First-principles data

[r²SCAN] triclinic Pd2Pt2SSe6Te (space group P1): calculated VBM–CBM gap = 0.33 eV
[LDA] rock-salt PbSe(110) slab (space group Fm-3m), 14.9 Å film: calculated VBM–CBM gap = 0.00 eV [measured: bulk PbSe (Fm-3m): band gap = 0.28 eV (direct)]
[GW (G0W0@PBE)] rhombohedral Li2NbO6Ta (space group R3): calculated VBM–CBM gap = 5.04 eV
[PBE] cubic CNb(001) slab, 17.8 Å film: calculated VBM–CBM gap = 0.00 eV [measured: bulk CNb (Fm-3m): band gap = 0 eV (a metal, no gap)]
[LDA] SnGeO4 (space group Pmn21), (010) surface, 9.3 Å film: calculated VBM–CBM gap = 1.35 eV
[HSEsol] Janus SnSSe (space group P3m1), sheet, 2 layers: calculated VBM–CBM gap = 1.45 eV [measured: SnSSe (alloy, P-3m1): band gap = 1.59 eV (nanostructure, diffuse reflectance)]
[r²SCAN] tetragonal CoFe2Ni(110) slab (space group P4/mmm), 8.1 Å film: calculated VBM–CBM gap = 0.00 eV
[r²SCAN] orthorhombic CuNiO4(110) slab (space group Imma), 7.9 Å film (remark: doubtful: so small a gap may close between the k-points): calculated VBM–CBM gap = 0.07 eV
[LDA] orthorhombic MoO6W (space group Pmn21), sheet, 3 layers: calculated VBM–CBM gap = 1.18 eV
[r²SCAN] monoclinic MoSe2Te2W (space group Pm), sheet, 3 layers: calculated VBM–CBM gap = 1.17 eV
[PBEsol] orthorhombic CNZr4(100) slab (space group Cmmm), 7.6 Å film: calculated VBM–CBM gap = 0.00 eV
[PBE] orthorhombic InSb(010) slab (space group Pmmn), 6.0 Å film: calculated VBM–CBM gap = 0.00 eV [measured: bulk InSb (cubic, F-43m): band gap = 0.18 eV (300 K)]